Calculated properties

monoclinic In₂Ga₂S₃Se (space group Cm, No. 8), two-dimensional structure, 1-layer slab; SCAN (remark: doubtful: it includes the strain energy of another functional's geometry); E_f: -0.66 eV atom⁻¹
hexagonal Ta₂NbN₃ (space group P6₃/mmc, No. 194); r²SCAN; mean density of states in a window of roughly ±0.4 eV centred on E_F: 0.261 states/eV per atom
hexagonal NdPt₅ (space group P6/mmm, No. 191); GGA-PBEsol; spin polarization near the Fermi level: 61.16 %; maximum atom-resolved spin moment: 3.167 Bohr magnetons
La2RuPt3As4 (space group P-4m2), neutral La-on-Pt antisite (4-fold site), 30-atom cell; r²SCAN; mean density of states in a window of roughly ±0.4 eV centred on E_F: 0.417 states/eV per atom
orthorhombic MnFe₂Ga₃ (space group Cmmm, No. 65), ruthenium replacing iron (Ru_Fe), substituted fraction x = 1/12; HSE; substitutional energy: -0.44 eV
tetragonal CaAuCuGe₂(100) surface (space group I4̄m2, No. 119), 8.5 Å thick film; LDA (remark: doubtful: it includes the strain energy of another functional's geometry); surface formation energy: 1.26 J/m²
hexagonal Sc₃RuAl₃Sn₂ (space group P6̄2m, No. 189); GGA-PBEsol; lowest zone-center optical phonon frequency (negative if imaginary): 115.4 cm⁻¹
rhombohedral NiBi₂PtO₆ (space group R3, No. 146), neutral interstitial hydrogen (Hᵢ), vs. pure elements, 30 atoms/cell; r²SCAN; energy of formation: 0.67 eV
PtCoO₂ delafossite, silver replacing platinum (Ag_Pt), 25% Ag doping; GGA-PBEsol; mean density of states in a window of roughly ±0.4 eV centred on E_F: 0.330 states/eV per atom
Al2NP (space group Pmc21), As substituting for N, 1 in 16; r2SCAN+D3(BJ)-ATM; substitutional energy: 2.39 eV
HfZr3S6 (space group C2/m), Te substituting for S (site 2 of 2), 1 in 18; vdW-DF3-opt1 (remark: doubtful: the cells may differ in a second way, such as a distortion that only some of them made, so their differences needn't come from the stated change); mean density of states in a window of roughly ±0.4 eV centred on E_F: 0.364 states/eV per atom
tetragonal La₄Al₃InO₄ (space group I4mm, No. 107); vdW-DF-C09; mean density of states in a window of roughly ±0.4 eV centred on E_F: 0.443 states/eV per atom
rhombohedral BaNiGa₂(101̄0) surface (space group R3̄m, No. 166), 6.0 Å thick film; GGA-PBEsol (remark: doubtful); mean density of states in a window of roughly ±0.2 eV centred on E_F: 0.794 states/eV per atom
tetragonal LaIn₂Sn (space group P4/mmm, No. 123), zinc replacing indium (Zn_In), substituted fraction x = 1/16; r²SCAN; cell parameter a: 4.702 Å; c-axis length: 4.900 Å; avg. dopant–NN distance (12 neighbors): 3.324 Å; change in cell volume per atom: -0.852 %
monoclinic YNiF₅ (space group C2/c, No. 15); GGA-PBEsol (remark: not the ground state); magnetic moment: 0.29 μB per atom
Ni2CuIn2 (space group P-3m1), (10-10) surface, 3.6 Å film; HSE (remark: doubtful); mean density of states in a window of roughly ±0.2 eV centred on E_F: 0.460 states/eV per atom
monoclinic RbHgF₂Br(010) surface (space group P2₁/m, No. 11), 9.7 Å thick film; r2SCAN+D3(BJ)-ATM; VBM depth below vacuum: 6.43 eV
orthorhombic ScPtZn (space group Cmcm, No. 63); r²SCAN; cell parameter a: 4.233 Å; lattice constant b: 9.249 Å; c-axis length: 5.241 Å [experimental value: a = 4.253, b = 9.184, c = 5.233 Å (single crystal, single-crystal X-ray diffraction, on the paper's own axes)]
AlPS3Se (space group P1), Co substituting for Al, 1 in 6; PET-OMat-S (machine-learned potential); substitutional energy: 2.63 eV
rhombohedral AgBiTe₂ (space group R3̄m, No. 166), iodine replacing tellurium (I_Te), substituted fraction x = 1/14; GGA-PBEsol; substitutional energy: -0.19 eV
RhNi3 (space group Pmmn); HSE; magnetic moment: 0.92 μB per atom
tetragonal Cs₂AgAuCl₆(100) surface (space group I4/mmm, No. 139), 7.2 Å thick film; HSE; VBM depth below vacuum: 7.14 eV
cubic NpS(001) surface (space group Fm3̄m, No. 225), 10.8 Å thick film; PBEsol+D4; mean density of states in a window of roughly ±0.2 eV centred on E_F: 3.376 states/eV per atom; spin polarization near the Fermi level: 82.72 %; maximum atom-resolved spin moment: 3.412 Bohr magnetons
rhombohedral ordered ScSe₀.₅S₀.₅(112̄0) surface (space group R3m, No. 160), 10.9 Å thick film; r2SCAN+rVV10; surface formation energy: 1.38 J/m²
trigonal HfZr₂PtTe₈ (space group P3m1, No. 156); r2SCAN+D3(BJ); cell parameter a: 3.987 Å; c-axis length: 25.57 Å
orthorhombic VRuFePt (space group Pmmm, No. 47); r²SCAN (remark: doubtful); mean density of states in a window of roughly ±0.4 eV centred on E_F: 0.742 states/eV per atom; spin polarization near the Fermi level: -43.98 %; maximum atom-resolved spin moment: 3.139 Bohr magnetons
rhombohedral Ba₃Ta₂O₈ (space group R3̄m, No. 166), titanium replacing tantalum (Ti_Ta), substituted fraction x = 1/4; HSE; calculated largest gap near E_F: 5.159 eV; calculated occupied-unoccupied gap: 0.227 eV; total spin moment per cell: 1 Bohr magnetons; maximum atom-resolved spin moment: 0.255 Bohr magnetons
monoclinic SrPb₂Sn₃Se₉ (space group C2, No. 5); MACE-MPA-0 (machine-learned potential) (remark: doubtful: it relaxed to a cell whose proportions differ from the given one's by over 8%); volume per atom: 33.4 Å3/atom
stannite Cu₂HgSnTe₄, zirconium replacing mercury (Zr_Hg), substituted fraction x = 1/4; r²SCAN (remark: doubtful); total spin moment per cell: 0.445 Bohr magnetons; maximum atom-resolved spin moment: 0.222 Bohr magnetons
Ni₅GaSe₂, neutral selenium vacancy (V_Se) in a sheet, vs. pure elements, 32 atoms/cell; r²SCAN; energy of formation: 2.76 eV
trigonal SnPt₃S₄Se₄ (space group P3̄m1, No. 164); PET-OMat-S+D3(BJ) (machine-learned potential) (remark: doubtful: it relaxed to a cell whose proportions differ from the given one's by over 8%); polycrystalline shear modulus in the Voigt-Reuss-Hill approximation: 37.05 GPa; E_VRH: 91.49 GPa; elastic stiffness coefficient c11: 166.1 GPa; elastic stiffness coefficient c12: 48.50 GPa; elastic stiffness coefficient c13: 31.89 GPa; elastic stiffness coefficient c33: 51.38 GPa
trigonal ordered InSe₀.₅S₀.₅ (space group P3̄m1, No. 164), neutral indium vacancy (V_In) (next to 1 In and 3 Se), vs. pure elements, 32 atoms/cell; LDA (remark: doubtful: it includes the strain energy of another functional's geometry); energy of formation: 2.97 eV